* InSb (P4/nmm), sheet, 2 layers: DFT-PBE theoretical Eg 0.00 eV; vs measured: bulk InSb (zinc blende, F-43m): band gap 0.24 eV
* Cr3Co3Ir2 (P-6m2), substitutional molybdenum impurity at the cobalt site (Mo(Co)), 1 out of 9: DFT-PBE (remark: doubtful: the average over energy may be far from the value at the Fermi level itself, and can even change the other way) electronic DOS in a window of about ±0.4 eV centered on the Fermi energy 1.089 states/eV per atom
* SrBiO2I (100) surface (Cmcm), 5.9-Å-thick slab: r2SCAN+D3(BJ) ionization potential 6.56 eV
* Fe3Sn (Fm-3m): CHGNet 0.3.0 (machine-learned potential) average volume per atom 13.7 Å³ per atom; vs measured: Fe3Sn (P63/mmc): volume 13.98 Å³/atom (diffraction)
* GeSi5 (I-4m2), (100) surface, 3.9 Å film, hydrogen-capped: HSE06@PBE ionization potential 5.48 eV
* YAlInN3 (11-20) surface (P3m1), 9.7-Å-thick slab: rVV10 conduction band minimum below the vacuum level 3.50 eV
* In2CS (P3m1): DFT-PBEsol a-axis length 3.790 Å, c lattice constant 6.619 Å
* NbSiAs (P4/nmm): AM05 electronic DOS in a window of about ±0.4 eV centered on the Fermi energy 0.244 states/eV per atom
* SrPb3S2Se2 (R-3m), substitutional potassium impurity at the strontium site (K(Sr)), 1 out of 4: DFT-PBE substitution energy E_sub 2.49 eV
* BaSr2Ti3O9 (P-3m1), substitutional chlorine impurity at the oxygen site (Cl(O)) (site 2 of 2), 1 out of 18: PBE0 theoretical energy gap between occupied and unoccupied states 0.000 eV
* MoFe2B4 (Immm), (001) surface, 12.5 Å film: DFT-PBEsol electronic DOS in a window of about ±0.2 eV centered on the Fermi energy 0.505 states/eV per atom, spin polarisation near the Fermi level -46.86 %, largest atomic spin magnetic moment 1.627 Bohr magnetons
* In5Al3P3Sb5 (Pm): DFT-PBEsol E_form -0.12 eV per atom
* K2PtS2 (Immm): PET-OMat-S (machine-learned potential) E_form -0.95 eV per atom
* W4Re (100) surface (C2/m), 19.4-Å-thick slab: DFT-PBE surface energy σ 3.50 J/m^2
* Sn2SiGeO8 (Immm), neutral missing tin atom (v(Sn)), 24-site supercell, all Δμ = 0 relative to the elemental phases: LAK (remark: doubtful: it includes the strain energy of another functional's geometry) formation enthalpy 11.45 eV
* Cu2InAlO4 (010) surface (C2/m), 4.6-Å-thick slab: DFT-PBEsol average nearest-neighbor distance ⟨dNN⟩ 1.843 Å, height difference between the highest and lowest nuclei in the film 3.253 Å, minimum interatomic distance 1.759 Å
* ordered Ge1.5Si1.5N4 (C2), neutral missing germanium atom (v(Ge)) (site 2 of 2), 28 atoms per supercell: DFT-PBEsol net spin magnetic moment per cell 4 Bohr magnetons, largest atomic spin magnetic moment 0.434 Bohr magnetons
* Co2NiSi6 (Immm), (100) surface, 3.8 Å film: DFT (LDA) electronic DOS in a window of about ±0.2 eV centered on the Fermi energy 0.525 states/eV per atom
* ThRhGa (P-62m): DFT-r2SCAN electronic DOS in a window of about ±0.2 eV centered on the Fermi energy 0.599 states/eV per atom
* Cs2HfS3 (P2_1/m): PET-MAD-S 1.6 (machine-learned potential) bulk modulus B0 33 GPa
* GaAl4Sb5 (Imm2): PET-OMat-S (machine-learned potential) average volume per atom 30.2 Å³ per atom
* RhIrO4 (Cmmm), neutral N interstitial, 24-atom cell, from the pure elements: DFT-r2SCAN (remark: doubtful: it includes the strain energy of another functional's geometry) formation enthalpy 3.65 eV
* PtAu (11-20) surface (P-6m2), 5.6-Å-thick slab: DFT-PBEsol surface energy σ 1.72 J/m^2
* 3C-SiC (F-43m), (110) surface, 9.3 Å film, hydrogen-capped: DFT-PBE conduction band minimum below the vacuum level 3.06 eV
* WTiO4 (I-4m2): MACE-MPA-0 (machine-learned potential) (remark: doubtful: it relaxed to a cell whose proportions differ from the given one's by over 8%; without LO-TO splitting) highest phonon wavenumber at q = 0 (without LO–TO splitting) 457 1/cm
* AlPO4 (I-4), substitutional gallium impurity at the aluminum site (Ga(Al)), 1 out of 5: PET-OMat-S (machine-learned potential) substitution energy E_sub 3.28 eV
* PtSe2 (Pa-3): DFT-PBE theoretical Eg 0.00 eV; vs measured: PtSe2 (1T, P-3m1): band gap 0.62 eV (film, bilayer, scanning tunneling spectroscopy)
* Cu4Bi3SbS8 (Pm): DFT (LDA) (remark: doubtful: it includes the strain energy of another functional's geometry) E_form -0.36 eV per atom
* Mg6CoNi2 (P2): DFT-PBEsol magnetic moment per atom 0.09 μB per atom
* CdHg2Se3 (P3m1), neutral missing mercury atom (v(Hg)) (site 1 of 2), 24-site supercell, all Δμ = 0 relative to the elemental phases: SevenNet-l3i5 (machine-learned potential) formation enthalpy 1.42 eV
* ordered Si0.5Ge0.5 (010) surface (Imm2), hydrogen-terminated film, 17.8 Å thick: DFT-PBE ionization potential 4.47 eV
* ordered ZnSe0.5Te0.5 (P3m1), neutral missing tellurium atom (v(Te)), 36 atoms per supercell: DFT (LDA) theoretical widest gap in the density of states around EF 0.605 eV, theoretical energy gap between occupied and unoccupied states 0.605 eV; vs measured: undoped ZnSe0.5Te0.5 (alloy, F-43m): band gap 2.3 eV